1T-NiTe2 (P-3m1)
functional: revTPSS
longitudinal sound velocity: 3.42 km s⁻¹
transverse speed of sound: 1.86 km s⁻¹
Debye temperature (ΘD): 213 K

RbTiO(PO4) (Pna21)
functional: r²SCAN+D3
bulk modulus K: 92 GPa

tetragonal CsAg5Te3 (P42/mnm, no. 136)
functional: r²SCAN+D3
E_form: -0.34 eV per atom

cubic BN (F-43m, no. 216)
functional: HSE06+D3
ε∞: 4.38
experiment: electronic permittivity = 4.5 (cubic, 300 K)

monoclinic Tl2SnS3 (C2/m, no. 12)
functional: HSEsol
E_form: -0.42 eV per atom

L21 Co2MnGe
functional: LAK
E_form: -0.13 eV per atom
experiment: formation enthalpy = -127 kJ/mol (give or take 0.031, at 298 K, by direct synthesis calorimetry)

C15 YFe2
functional: HSE06+D3
volume per atom: 16.9 A^3/atom

BaTiSi3O9 (P-6c2)
functional: revPBE
volume per atom: 14.1 A^3/atom
experiment: volume = 13.31 Å³/atom (diffraction)

CoSn-type RhPb
functional: rVV10
volume per atom: 22.3 A^3/atom
experiment: volume = 20.61 Å³/atom (diffraction)

triclinic NbBr5 (P-1, no. 2), on the r2SCAN+rVV10 structure
functional: evGW0
calculated band-gap energy: 3.29 eV
experiment: NbBr5 (phase not stated): band gap = 2.0 eV

B2 RuGa (Pm-3m)
functional: r²SCAN-L
a: 3.018 Å
experiment: a = 3.01 Å (CsCl type)

zinc-blende InAs (F-43m)
functional: BEEF-vdW
volume per atom: 30.2 A^3/atom
experiment: volume = 27.79 Å³/atom (diffraction)

Bi12TiO20 (I23)
functional: vdW-DF2
orientation-averaged shear modulus G: 25.5 GPa
orientation-averaged Young's modulus: 65.0 GPa
isotropic Poisson's ratio: 0.275
single-crystal elastic constant C11: 99.0 GPa
single-crystal elastic constant C12: 22.7 GPa
single-crystal elastic constant C13: 22.7 GPa
experiment: C11 = 112 GPa (295 K, piezoelectric resonance), C12 = 28 GPa (295 K)

trigonal Ce2O3 (P-3m1, no. 164)
functional: LAK
E_form: -3.71 eV per atom
experiment: formation enthalpy = -445 kcal/mol (298 K)

half-Heusler NbFeSb
functional: MS2
E_form: -0.31 eV per atom

α-Zr
functional: LDA
volume per atom: 21.8 A^3/atom
experiment: volume = 23.28 Å³/atom (diffraction)

orthorhombic CrCl2 (Pnnm, no. 58)
functional: PBE+D3
remark: D3 may have made this false
E_form: -1.07 eV per atom
experiment: formation enthalpy = -395 kJ/mol (standard enthalpy)

rutile-type ZnF2
functional: HSEsol
remark: without LO-TO splitting
highest optical phonon frequency at Γ: 531 cm^-1
experiment: highest zone-centre phonon = 522 cm⁻¹ (rutile, single crystal, B2g, Raman)

orthorhombic Cu3SbSe3 (Pnma, no. 62)
functional: r²SCAN+D4
a: 7.978 Å
b: 10.569 Å
cell parameter along the c axis: 6.761 Å
experiment: a = 7.987, b = 10.614, c = 6.837 Å (diffraction, on the paper's own axes)

tetragonal Na2MnGe2Se6 (I4/mcm, no. 140)
functional: optB86b-vdW
volume per atom: 25.8 A^3/atom
experiment: volume = 26.19 Å³/atom (153 K, diffraction)

cotunnite-type PbBr2
functional: RPBE
E_form: -0.97 eV per atom
experiment: formation enthalpy = -0.958 eV/atom (298 K)

antifluorite Na2Te
functional: rev-vdW-DF2
calculated band-gap energy: 2.00 eV

ferroelectric LiTaO3 (R3c, no. 161)
functional: MS2
longitudinal sound velocity: 5.88 km s⁻¹
transverse speed of sound: 3.51 km s⁻¹
Debye temperature (ΘD): 528 K
experiment: longitudinal speed of sound = 6.19 km/s, transverse speed of sound = 3.6 km/s, Debye temperature = 452 K (diffraction, tantalum-rich crystal, X-ray Debye-Waller factor)

LaCuOTe (P4/nmm)
functional: B3LYP
calculated band-gap energy: 2.81 eV
experiment: band gap = 2.4 eV (powder, optical measurement)